Computed values

crystal; symmetry; system; method; result; experiment
ZrO2 (zirconium(IV) oxide); P4_2/nmc, #137; -1.2% [001] uniaxial strain; DFT (PBEsol); volume 11 Å³ per atom; unstrained ZrO2 (P42/nmc): volume = 11.16 Å³/atom (diffraction)
P-aurous bromide; -; -0.75% [100] uniaxial strain; PBE+D3(BJ); mean electron mass 0.67 electron masses; -
Hf2Nb2VC5; R3m, #160; at 3 gigapascals; DFT (PBEsol); "lattice constant a 3.144 Å; lattice constant c 38.21 Å; density 9.957 g/cm³; mean distance to the nearest neighbour 2.201 Å; shortest distance from V to its first shell of neighbours 2.125 Å; longest distance from V to its first shell of neighbours 2.144 Å"; -
GeSi5N8; Pm; -2.4% biaxial strain in the (010) plane; GFN1-xTB (tight binding); volume 11 Å³ per atom; -